Calculations on TiHf2S3Se3 in R3, no. 146 with r²SCAN+rVV10 yield an average volume per atom of 22.7 Å³/atom.

With HSE06, we obtain for YTeF in P63/mmc, no. 194 an average volume per atom of 24.5 Å³/atom.

With PBEsol, we obtain for Sc2NbMo3 in R-3m an average volume per atom of 18.2 Å³/atom.

With LAK, we obtain for NbTa2SiC4 in P3m1, no. 156 an average volume per atom of 13.5 Å³/atom.

Calculations on ZnCd7SeTe7 in Pmm2, no. 25 with SevenNet-0 (machine-learned potential) yield an average volume per atom of 34.7 Å³/atom.

With PET-MAD-S 1.6 (machine-learned potential), we obtain for SnPo in F-43m, no. 216 an average volume per atom of 47.7 Å³/atom.

In the lab, unstrained Mn2GeSe4 (Pnma) shows a volume of 23.35 Å³/atom (diffraction). With PBEsol, we obtain for Mn2GeSe4 in I-42m, no. 121 (-1.6% uniaxial strain along [001]) an average volume per atom of 24.0 Å³/atom.

With PBEsol, we obtain for Mg2Ta2O7 in C2/m, no. 12 an average volume per atom of 13.5 Å³/atom.